Simulation summary

formula; space group; system; method; result; measured
triclinic C14H12N2S4; P-1; under 2 GPa; DSH; calculated smallest direct gap 2.498 eV; -
trigonal titanium tin carbide (TiSn4C5); P3m1; -; r2SCAN+SOC; mean electron effective mass 0.71 electron masses; -
Sr2LaTaO6; C2/m; -1% biaxial strain in the (001) plane; DFT-r2SCAN; "hole mass (harmonic mean over directions) 2.958 m_e; energy relative to the unstrained cell 1.833 meV/atom; mean in-plane stress, positive in tension -1.774 GPa"; -
In3S4; Fd-3m; -; DFT-r2SCAN; "lattice constant a 11.05 Å; density 4.651 g/cm³; mean distance to the nearest neighbour 2.588 Å; shortest distance from S to its first shell of neighbours 2.554 Å; longest distance from S to its first shell of neighbours 2.674 Å"; a = 10.724 Å (diffraction)
monoclinic Ni4Au3In3 intermetallic; P2/m; -; MS1; formation energy -0.09 eV per atom; -
hexagonal Y3MnAl3SiGe; P-6; AFM, alternating (10-11) planes; DFT-r2SCAN; net magnetic moment 0.00 μB per atom; -
cubic tin phosphide (Sn3P4); P-43m; (111)-plane biaxial strain: +1.6%; mBJ; mean electron effective mass 0.27 electron masses; -
1T-TiS2; P-3m1; under uniaxial strain of +2% in the [0001] direction; rev-vdW-DF2; volume 19.0 Å³ per atom; unstrained TiS2 (P-3m1): volume 18.96 Å³/atom (diffraction)
Ti2SnN; P63/mmc; +2% biaxial strain in the (0001) plane, other dimensions held; DFT-r2SCAN; "density of states within about 0.2 eV of the Fermi level 0.697 states/eV per atom; energy relative to the unstrained cell 9.980 meV/atom; mean in-plane stress, positive in tension 5.873 GPa"; -
trigonal cesium lithium uranium oxide (Cs2Li4UO6); P-3m1; -; DFT-HSE06; volume 14.7 Å³ per atom; -
orthorhombic calcium selenide (CaSe2); Pna21; -; DFT-PBEsol; calculated band gap 1.24 eV; -
monoclinic V5Se2S2; C2/m; (001)-plane biaxial strain: +3.6%; PET-OMat-S (machine-learned potential); "energy relative to the unstrained cell 24.06 meV/atom; mean in-plane stress, positive in tension 6.897 GPa"; -